Simulation summary

Formula & Symmetry & System & Theory & Remark & Result & experiment \\
\hline
trigonal MnAuCs2Cl6 & P-3m1 & under 2 GPa pressure & GGA-PBEsol & - & N(E) within ~0.2 eV of EF 0.476 states/eV per atom; spin polarization near the Fermi level 59.18 %; largest atomic spin magnetic moment 4.190 Bohr magnetons & - \\
Heusler Co2MnGe & - & - & GGA-PBEsol & - & N(E) within ~0.2 eV of EF 0.318 states/eV per atom; Fermi-surface average of vF 5.074 10⁵ m/s; spin polarization near the Fermi level 97.52 %; largest atomic spin magnetic moment 2.908 Bohr magnetons & ordered moment 3.25 μB (for Mn, XMCD) \\
cubic Ti4TaSc & F-43m & in the ScTaV4 lattice & GGA-PBEsol & - & calculated Eg 0.0 eV & - \\
cubic ordered CuI0.25Cl0.75 & P-43m & -3% biaxial strain parallel to (111) & GFN1-xTB (tight binding) & - & conduction-band effective mass 0.33 m_0 & - \\
rhombohedral NiCoSi4 & R-3m & - & GGA-PBE & - & lattice parameter a 3.802 Å; unit cell dimension c 37.40 Å; mass density 4.893 g/cm^3; avg. NN distance rNN 2.301 Å; smallest first-neighbour distance of cobalt 2.266 Å; longest Co–neighbour distance in the first coordination sphere 2.341 Å & - \\
Mg2Cd2SSeTe2 & Pmm2 & -0.5% biaxial strain in the (001) plane & GGA-PBE & - & conduction-band effective mass 0.14 m_0 & - \\
orthorhombic ordered W0.5Mo0.5O3 & Pmm2 & ε_[001] = -0.75%, uniaxial & LDA & - & E_strain 0.664 meV per atom; σ (uniaxial, tension positive) -2.105 GPa & - \\
orthorhombic Al2InSc2N5 & Immm & ε_[100] = +3%, uniaxial & r²SCAN & - & calculated minimum direct energy gap 2.234 eV & - \\
rhombohedral Pb3Sn2Si3 & R3m & +2% biaxial strain parallel to (0001) & GGA-PBEsol & - & N(E) within ~0.2 eV of EF 0.135 states/eV per atom; E_strain 7.177 meV per atom; average of the two in-plane principal stresses (tension taken as positive) 1.668 GPa & - \\
tetragonal Ga3SbS4 & I4/mmm & -1.5% biaxial strain parallel to (001) & RPBE & doubtful & N(E) within ~0.2 eV of EF 0.444 states/eV per atom & - \\
Fe4Co3Pd & P4/mmm & - & GGA-PBEsol & - & N(E) within ~0.2 eV of EF 0.835 states/eV per atom; spin polarization near the Fermi level -64.96 %; largest atomic spin magnetic moment 2.865 Bohr magnetons & - \\
hexagonal niobium(III) nitride & P6_3mc & - & GGA-PBE & doubtful: it includes the strain energy of another functional's geometry & energy relative to the rock-salt phase 212.7 meV per atom & - \\